{"formula": "Mg₂Zn₃O₅", "sg": "C2/m", "case": "nitrogen atom occupying an oxygen lattice site (site 1 of 3), 1 out of 15", "xc": "GGA-PBEsol", "net magnetic moment of the simulation cell (spin only) [μ_B]": 1, "largest single-site spin moment (m_max) [μ_B]": 0.329}
{"formula": "WMoSe₄", "sg": "C2/m", "case": "2D sheet, 1-layer", "measured": "Mo0.5W0.5Se2 (monolayer, P63/mmc): optical gap = 1.57 eV (monolayer, 300 K, photoluminescence)", "xc": "PBE0@PBE", "theoretical energy band gap [eV]": 2.74}
{"formula": "Al₂CS", "sg": "R3m", "case": "(11-20) surface plane, 5.2 Å thick", "xc": "GGA-PBEsol", "mean nearest-neighbour distance [Å]": 1.999, "slab thickness between the outermost nuclei [Å]": 3.813, "shortest interatomic contact [Å]": 1.854}
{"formula": "NiBr₂", "sg": "R-3m", "case": "2D sheet, 4L", "xc": "PBE+D3(BJ)", "electron affinity χ [eV]": 5.28}